Task: estimate the hybrid DFT (HSE06) result for Rb2Pb3Te5 (C2/m).
Answer: cell volume per atom 41.6 Å³/atom

Task: estimate the DFT (r2SCAN) result for Ga₂O₃ (Pbca, No. 61) (remark: without LO-TO splitting).
Answer: top zone-centre optical mode 718 1/cm
When Ga2O3 (C2/m) is measured, the highest zone-centre phonon is 767 cm⁻¹ (at room temperature, by Raman scattering, on a single crystal).

Task: estimate the hybrid DFT (HSE06) result for B₂S₄Sr (Cccm, No. 66) (remark: doubtful).
Answer: reciprocal of the direction-averaged inverse hole effective mass 0.674 mₑ

Q: What does rVV10 give for C₆H₁₄Cl₂N₂O₂Zn (P1̄, No. 2)?
A: The longest Zn bond length in the first coordination shell is 2.281 Å.

Task: estimate the DFT (r2SCAN) result for BSb (P4₂/mnm, No. 136).
Answer: conduction-band effective mass 0.36 mₑ

Task: estimate the PBEsol+SOC result for Al₄Gd₂NiSi₂ (I4/mmm, No. 139).
Answer: net magnetic moment μ 1.55 μ_B/atom

Q: What does rev-vdW-DF2 give for Ge₃Sb₂Se₃Te₃ (R3m, No. 160)?
A: The cell volume per atom is 27.3 Å³/atom.

Task: estimate the DFT (PBEsol) result for Co₅Ru₃ (Cmmm, No. 65).
Answer: cell volume per atom 11.3 Å³/atom

Task: estimate the BEEF-vdW result for Cu₃Pd₂ (I4/mmm, No. 139).
Answer: E_f -0.12 eV/atom

Task: estimate the hybrid DFT (HSE06) result for Ag₃La₄Rh (Pmm2, No. 25) (-2.25% biaxial strain in the (100) plane, other dimensions held).
Answer: electronic density of states near the Fermi level (within about 0.2 eV) 0.635 states/eV per atom, elastic strain energy 11.34 meV atom⁻¹ and direction-averaged in-plane stress σip (positive for tension) -3.069 GPa

Task: estimate the DFT (PBEsol) result for Ge₇Si (P4̄3m, No. 215).
Answer: E_f 0.01 eV/atom

Task: estimate the DFT (PBEsol) result for CaHgGe (P63/mmc).
Answer: E_f -0.51 eV/atom